First-principles data

Formula & Symmetry & Case & lab value & Theory & Result \\
\hline
Cd₂AsCl & P3m1 & - & - & PW91 & energy of formation -0.41 eV/atom \\
LaBiAl₂O₆ & I4̄2m & in the unit cell of LaYAl₂O₆ & - & GGA-PBEsol & mean distance to the nearest neighbour 1.997 Å; mean distance from the Bi site to its 8 nearest neighbours 2.533 Å \\
ordered CuI₀.₂₅Cl₀.₇₅ & P4̄3m & - & - & DFT-LDA & lowest optical phonon at the zone centre (negative if imaginary) 32.65 cm⁻¹ \\
RhPtCu3Al10 & Pm & - & - & GGA-PBE & density of states within about 0.4 eV of the Fermi level 0.336 states/eV per atom \\
CuGaTi₂O₆ & P4/mmm & - & - & GGA-PBE & net moment 0.03 μB/atom \\
ordered AlP₀.₂As₀.₈ & Cm & - & - & HSE06@PBE & calculated band gap 2.10 eV \\
Dy₂NiAs₂ & P6₃/mmc & - & - & GGA-PBE & energy of formation -1.24 eV/atom \\
ZnTe (zinc telluride) & - & +2.4% (001) biaxial strain & unstrained ZnTe (F-43m): volume 28.08 Å³/atom (diffraction) & GGA-PBE & volume 30.1 Å³/atom \\
In₄GaAs₂Bi₃ & I4̄m2 & - & - & HSE & calculated band gap 0.00 eV \\
scandium orthoaluminate perovskite & Pnma & -0.75% (010) biaxial strain & - & GGA-PBEsol & energy relative to the unstrained cell 1.517 meV/atom; mean in-plane stress, positive in tension -3.229 GPa \\
Sc₂O₂S (scandium oxysulphide) & I4/mmm & - & - & GW (G0W0@PBE) & calculated band gap 3.29 eV \\
KMgYN₂ & P4̄m2 & at 3 GPa & - & GGA-PBEsol & hole mass (harmonic mean over directions) 2.599 m_e \\
GeSn₂ZnO₄ & P4/nmm & - & - & rVV10 & volume 16.3 Å³/atom \\
orthorhombic nickel monosilicide & Pnma & +2.4% (001) biaxial strain & - & GGA-PBEsol & longest distance from Ni to its first shell of neighbours 2.692 Å; strain normal to the (001) plane -2.578 % \\
ordered Sc₀.₇₅In₀.₂₅N & C2/m & +0.8% (100) biaxial strain & - & GGA-PBE & hole mass (harmonic mean over directions) 0.625 m_e; energy relative to the unstrained cell 1.908 meV/atom; mean in-plane stress, positive in tension 3.390 GPa \\
MgCo₂Mn₂O₈ & Imm2 & - & - & PBE+U & calculated gap between filled and empty bands at the mesh's k-points, which can be wider than the band gap (0 if under 0.1 eV) 1.33 eV \\